{"formula": "ThSbS", "sg": "P4/nmm", "xc": "SevenNet-0 (machine-learned potential)", "B0 [GPa]": 87}
{"formula": "cubic Sr2NiWO6", "xc": "DFT (PBEsol)", "calculated band-gap energy [eV]": 0.87, "experiment": "Sr2NiWO6 (I4/m): band gap = 3.17 eV (powder, diffuse reflectance)"}